Simulation summary

crystal & space group & case & experimental value & theory & remark & result \\
\hline
SnFe$_3$Ge$_2$ & P$\bar{6}$m2, hexagonal & NSP calculation & - & PBEsol & doubtful & density of states N(E) averaged over approximately E$_F$ ± 0.4 eV 1.673 states/eV per atom \\
B$_2$NAs & P$\bar{4}$m2, tetragonal & - & - & PBEsol & - & frequency of the lowest Γ-point optical mode (negative values denote imaginary frequencies) 304.6 cm-1 \\
Pb$_2$HfZrO$_6$ & P4/mmm, tetragonal & at 3 GPa & - & PBEsol & - & unit-cell parameter a 4.102 Å; unit-cell edge length c 8.207 Å; volumetric mass density 9.381 g/cc; average nearest-neighbor distance 2.216 Å; shortest Pb nearest-neighbour distance 2.894 Å; longest Pb–neighbour distance in the first coordination sphere 2.908 Å \\
InGaAlP$_3$ & Cm, monoclinic & (100) in-plane biaxial strain of +1.6%, no out-of-plane cell relaxation & - & PBEsol & - & hole effective mass (harmonic mean over directions) 0.237 m_e; E(ε) − E(0) 6.201 meV per atom; average in-plane stress (tensile positive) 2.836 GPa \\
trilayer nickelate La$_4$Ni$_3$O$_8$ & - & - & - & revPBE & - & net magnetization 0.12 μB/atom \\
BaMgTe$_2$O$_7$ & Ama2, orthorhombic & -1.5% axial strain in the [100] direction & - & LAK & - & average electron effective mass 0.98 m_e \\
cesium scandium fluoride (CsScF4) & I-4m2, #119 & - & - & LDA & - & frequency of the lowest Γ-point optical mode (negative values denote imaginary frequencies) -115.7 cm-1 \\
ZrTaF$_6$ & I4/mmm, tetragonal & - & - & MACE-MPA-0 (machine-learned potential) & - & highest phonon frequency at q = 0 for the cell used in the calculation 367.3 cm-1 \\
CuAlSe$_2$ & R$\bar{3}$m, rhombohedral & - & - & PBE+D3(BJ) & without LO-TO splitting & highest Γ-point phonon frequency 378 cm-1 \\
La3Ti2N3O4 & I-4m2 & -0.5% uniaxial strain along [001] & - & PBE & - & computed E$_g$ (direct) 0.955 eV \\
TaMoSe4 & - & sheet, +2% uniaxial strain in its plane, at right angles to a shortest lattice vector, other dimensions held & - & PBEsol & - & WF 5.51 eV \\
Pb$_2$SnI$_6$ & P$\bar{3}$m1, trigonal & +1.5% biaxial strain parallel to (0001) & - & rVV10 & - & E(ε) − E(0) 1.533 meV per atom; average in-plane stress (tensile positive) 0.390 GPa \\
Cu$_3$AsS$_4$ & Pmn2$_1$, orthorhombic & +0.5% biaxial strain parallel to (001) & unstrained Cu3AsS4 (Pmn21): band gap = 1.24 eV & HSE06 & - & computed E$_g$ 0.66 eV \\
MgNd & P4/mmm, tetragonal & (001) in-plane biaxial strain of +2%, no out-of-plane cell relaxation & - & PBEsol & - & average nearest-neighbor distance 3.386 Å; shortest Mg nearest-neighbour distance 3.386 Å; longest Mg–neighbour distance in the first coordination sphere 3.386 Å \\
rock-salt LaSb & - & +0.5% biaxial strain parallel to (001) & - & PBE & - & frequency of the lowest Γ-point optical mode (negative values denote imaginary frequencies) 113.2 cm-1 \\
ordered InSe$_{0.75}$S$_{0.25}$ & P3m1, trigonal & +0.5% axial strain in the [1$\bar{1}$00] direction & - & MACE-MPA-0+D3(BJ) (machine-learned potential) & - & cell volume per atom 29.5 Å^3/atom \\
ReSSe & P$\bar{1}$, triclinic & +2% biaxial strain parallel to (001) & unstrained ReSSe (alloy, P-1): optical gap = 1.39 eV (exciton peak in optical absorption) & HSE06@PBE & - & computed E$_g$ (direct) 1.603 eV \\
Mg$_2$ZnO$_3$ & P$\bar{6}$m2, hexagonal & -1% biaxial strain parallel to (0001) & - & PET-OMAD-S (machine-learned potential) & - & cell volume per atom 11.0 Å^3/atom \\
ordered WTe$_{1.75}$S$_{0.25}$ & Cm, monoclinic & - & - & PET-OMat-S (machine-learned potential) & doubtful: it includes the strain energy of another functional's geometry & heat of formation -0.15 eV atom⁻¹ \\
cristobalite-like GeSe$_2$ & I$\bar{4}$2d, tetragonal & - & GeSe2 (amorphous): optical gap = 2.1 eV (298 K) & HSE06 & - & computed E$_g$ 2.18 eV \\
HfN & P6$_3$/mmc, hexagonal & +3.6% axial strain in the [0001] direction & - & PBEsol & doubtful & ⟨v$_F$⟩ 5.164 10⁵ m/s \\
Ga$_5$P$_2$As$_2$Sb & R3m, rhombohedral & -1.5% biaxial strain parallel to (0001) & - & GFN1-xTB (tight binding) & - & E(ε) − E(0) 4.499 meV per atom; average in-plane stress (tensile positive) -2.021 GPa \\
WMo & Cmmm & -1% biaxial strain in the (100) plane & - & LDA (VWN) & - & density of states N(E) averaged over approximately E$_F$ ± 0.2 eV 0.541 states/eV per atom \\
Ge2SbInSe5 & P3m1 & - & - & rVV10 & - & computed E$_g$ (direct) 0.583 eV \\
beta-LiAl & Fd$\bar{3}$m, cubic & +0.75% biaxial strain parallel to (001) & - & SevenNet-l3i5 (machine-learned potential) & - & cell volume per atom 16.1 Å^3/atom \\
Pb$_2$ZrTiO$_6$ & Pmm2, orthorhombic & -1% biaxial strain parallel to (100) & - & LDA & - & cell volume per atom 13.0 Å^3/atom \\
Ti4CrFe2Ir & R3m & - & - & PBEsol & - & net magnetization 0.04 μB/atom \\
ordered In$_{0.25}$Ga$_{0.75}$Se & P3m1, trigonal & - & - & r2SCAN+rVV10 & - & average electron effective mass 0.13 m_e \\
Ba$_2$ZrPbO$_6$ & P4/mmm, tetragonal & -3% axial strain in the [001] direction & - & PBEsol & - & unit-cell parameter a 4.263 Å; unit-cell edge length c 8.170 Å; volumetric mass density 7.484 g/cc; average nearest-neighbor distance 2.251 Å; shortest O nearest-neighbour distance 2.005 Å; longest O–neighbour distance in the first coordination sphere 2.131 Å \\
KBiZr2O6 & P4/mmm & - & - & PBEsol & - & unit-cell parameter a 4.107 Å; unit-cell edge length c 8.254 Å; volumetric mass density 6.279 g/cc; average nearest-neighbor distance 2.217 Å \\
Sc$_2$AlN$_3$ & C2/m, monoclinic & - & - & LDA & - & computed E$_g$ 0.28 eV \\
GaAl$_2$P$_3$ & I$\bar{4}$m2, tetragonal & +2% biaxial strain parallel to (100) & - & PBEsol & - & cell volume per atom 20.9 Å^3/atom \\